compound	symmetry	case	measured	functional	remark	result
GeSn2C3	No. 156	under 8 GPa pressure	-	rev-vdW-DF2	-	V/N 14.0 Å³ per atom
wurtzite AlSb	P63mc	-2.25% biaxial strain in the (10-10) plane	unstrained AlSb (zincblende, F-43m): smallest direct gap = 2.22 eV (298 K, electroreflectance)	HSE06@PBE	-	calculated direct gap Eg,dir 1.332 eV
WSSe	-	sheet, +2% uniaxial strain in its plane, at right angles to a shortest lattice vector	-	GFN1-xTB (tight binding)	-	effective mass of electrons 0.43 mₑ
TmCo2Ga3	No. 63	-	-	DFT-PBE	-	ΔEf -0.44 eV atom⁻¹
MgMnSeTe	No. 6	-	-	PET-OMat-S (machine-learned potential)	-	G_VRH 29.51 GPa; VRH-averaged elastic modulus E 75.09 GPa; νH 0.272; longitudinal sound velocity vl (polycrystalline) 4.288 km s⁻¹; shear sound speed (polycrystalline) 2.399 km s⁻¹; Debye temperature from elastic wave velocities 279.0 K
BVO4	No. 82	+0.8% uniaxial deformation along [110]	-	vdW-DF	-	V/N 14.3 Å³ per atom
Al2NP	No. 160	-	-	PBE+D3(BJ)	-	lattice parameter along the a axis 3.442 Å; unit-cell edge length c 17.36 Å; mass density 2.767 g/cm^3; mean NN distance 2.024 Å; shortest Al nearest-neighbour distance 1.899 Å; first-shell Al bond distance (max.) 2.053 Å
Y2AsPO8	I-4m2	-	-	HSE06@PBE	-	calculated direct gap Eg,dir 6.310 eV
vacancy-ordered double perovskite cesium hexachlorotellurate	No. 225	+1% isotropic strain within the (001) plane	unstrained Cs2TeCl6 (Fm-3m): volume = 31.69 Å³/atom (diffraction)	CHGNet 0.3.0 (machine-learned potential)	-	V/N 35.9 Å³ per atom
MgZnO2	No. 123	-	-	DFT-PBEsol	-	mass density 5.294 g/cm^3; mean NN distance 2.118 Å
GaAlBi2	No. 156	-	-	DFT-r2SCAN	without LO-TO splitting	highest phonon wavenumber at q = 0 (without LO–TO splitting) 289 1/cm
Sc3GaO6	No. 146	under 20 GPa pressure	-	DFT (LDA)	-	effective mass of electrons 0.96 mₑ